Simulation summary

BaZr2P3 (P-3m1, No. 164)
functional: r2SCAN
calculated bandgap: 0.0 eV

LuCoRh2B2 (Cmmm, No. 65)
functional: r2SCAN+rVV10
mass density: 10.72 g/cm^3
signed distance to the hull of all other phases (positive above): 32 meV/atom
crystal binding energy relative to isolated atoms: 6.30 eV per atom
electronic DOS g(E_F): 0.38 per eV per atom

cooperite (PtS)
functional: r2SCAN
mass density: 10.10 g/cm^3
signed distance to the hull of all other phases (positive above): -124 meV/atom
crystal binding energy relative to isolated atoms: 4.86 eV per atom
observed: density = 10.04 g/cm³ (300 K), cohesive energy = 921 kJ/mol, or 4.77 eV per atom (heats of formation)

shandite Rh3Tl2S2
functional: phonons alone in r2SCAN, at 300 K
electron λ_mfp (300 K, r2SCAN): 2.5 nm

CaZn5 (P6/mmm)
functional: r2SCAN
mass density: 5.97 g/cm^3
signed distance to the hull of all other phases (positive above): -24 meV/atom
crystal binding energy relative to isolated atoms: 1.84 eV per atom
electronic DOS g(E_F): 0.31 per eV per atom

NaLi6TaO6 (R-3m, No. 166)
functional: r2SCAN
formation enthalpy: -2.4 eV per atom

K2NiF4-type Sr2TiO4
functional: GW (G0W0 from r2SCAN)
calculated bandgap: 4.0 eV
observed: optical gap = 3.46 eV (from a Tauc plot for an indirect gap, at an unstated temperature, by diffuse reflectance, on a powder)

HAsO2 (Pna21)
functional: r2SCAN+D4
mass density: 3.55 g/cm^3
signed distance to the hull of all other phases (positive above): 15 meV/atom

PbS (I4_1/amd, No. 141)
functional: r2SCAN+rVV10
mass density: 7.68 g/cm^3
signed distance to the hull of all other phases (positive above): 21 meV/atom
crystal binding energy relative to isolated atoms: 3.74 eV per atom
observed: PbS (NaCl type, Fm-3m): cohesive energy = 135.9 kcal/mol; PbS (phase not stated): density = 7.5 g/cm³ (cubic)

Na2AgAs (Cmcm, No. 63)
functional: r2SCAN
mass density: 4.19 g/cm^3
signed distance to the hull of all other phases (positive above): -56 meV/atom
crystal binding energy relative to isolated atoms: 2.45 eV per atom

SrLaSn2As (P21/m)
functional: r2SCAN+rVV10
formation enthalpy: -1.1 eV per atom

PbHgS2 (P3m1)
functional: HSE06+D3
formation enthalpy: -0.4 eV per atom